optB88-vdW gives the (111) W3Ni surface [Pm-3m] (d_slab = 6.7 Å) an electronic density of states near the Fermi level (within about 0.2 eV) of 1.210 states/eV per atom.
PBE predicts that quartz (silicon dioxide) [P3121] has a cell volume per atom of 13.4 Å³ per atom. In the lab, it shows a volume of 12.58 Å³/atom (diffraction).
PBE+D3(BJ) gives InAlSeTe [Pm] an E_f of -0.41 eV/atom.
PBEsol gives ordered Sn0.5Ge0.5 [P-3m1] an electronic density of states near the Fermi level (within about 0.2 eV) of 0.239 states/eV per atom and a mean carrier speed at the Fermi energy of 4.440 10⁵ m/s.
PBEsol predicts that the (111) surface of CaF2 [Fm-3m] (15.6 Å film) has a surface energy of 0.42 J m-2. Experimentally, it has a surface energy of 0.45 J/m² (fluorite, single crystal, (111) face, cleavage).
PBE0@PBE gives the (010) Ga2AlAs3 surface [Imm2] (d_slab = 12.2 Å) an IP of 5.83 eV.
PBE gives akimotoite (magnesium metasilicate) [R-3] a cell volume per atom of 9.0 Å³ per atom. Experimentally, it has a volume of 8.75 Å³/atom (diffraction).
PBE+D3(BJ) predicts that a sheet of Mg2ZnCl6 [C2/m] (2 layers) has an average electron effective mass of 0.58 m_0.
LDA gives AlVSe2Te2 [Pm] (remark: doubtful: it includes the strain energy of another functional's geometry) an E_f of -0.45 eV/atom.
PBEsol gives GaAl4PSb4 [R3m] a cell volume per atom of 27.3 Å³ per atom.
r2SCAN gives a neutral Vac_Mo center (site 1 of 3) in ordered W0.25Mo0.75Se0.25Te1.75 [P3m1] (calculated in a cell of 36 atoms) a total spin moment m_s of the cell of 0.000 μB and a highest spin magnetic moment among all atomic sites of 0.000 μB.
r2SCAN+D4 gives a neutral Li-on-Si antisite in LiAlSi [P4/nmm] (24-atom cell, from the pure elements) (remark: doubtful: it includes the strain energy of another functional's geometry) an energy of formation of 1.03 eV.
HSE06+D3(BJ)-ATM gives Ti3VO8 [C2/m] a highest spin magnetic moment among all atomic sites of 0.790 μB.
r2SCAN+rVV10 predicts that Bi3SbS2Te2Se2 [Cm] has an energy relative to the composition-weighted average of Bi3SbS2Te4 and Bi3SbS2Se4 in their Cm forms of -12.79 meV per atom.
r2SCAN+rVV10 predicts that a S_N center (next to 3 Hf and 3 Zr) in HfZr2CN2 [P3m1] (12.5% S doping) has an electronic density of states near the Fermi level (within about 0.4 eV) of 0.257 states/eV per atom.
PW91 predicts that HfCu [Pm-3m] has a cell volume per atom of 17.0 Å³ per atom.
vdW-DF predicts that LaAu [Cmcm] has an electronic density of states near the Fermi level (within about 0.2 eV) of 0.822 states/eV per atom and a mean carrier speed at the Fermi energy of 4.166 10⁵ m/s.
LDA gives PtPdS4 [P2/m] a cell volume per atom of 16.2 Å³ per atom.
PET-OMAD-S (machine-learned potential) predicts that the (010) ZrTiNbN3 surface [Imm2] (d_slab = 4.4 Å) has a surface energy of 1.26 J m-2.
HSE06@PBE gives a sheet of Ge2PBr [Pmn21] (layer count 2) an IP of 5.72 eV.
GLLB-SC gives ordered Ta0.5Nb0.5AsO5 [Pm] a calculated maximum gap around the Fermi energy of 3.209 eV and a calculated occupied-unoccupied gap of 3.209 eV.
r2SCAN gives the (100) Ru3RhCo2Al6 surface [P2/m] (d_slab = 18.6 Å) an E_vac − E_F of 4.79 eV.
PBEsol predicts that the (010) GeSi5 surface [Imm2] (slab thickness 5.8 Å, H-passivated) has an IP of 4.71 eV.
r2SCAN gives W substituting for Hf (site 1 of 3) in Hf3P2 [Pnma] (1 in 24) (remark: doubtful: it includes the strain energy of another functional's geometry) a substitution energy E_sub of 2.23 eV.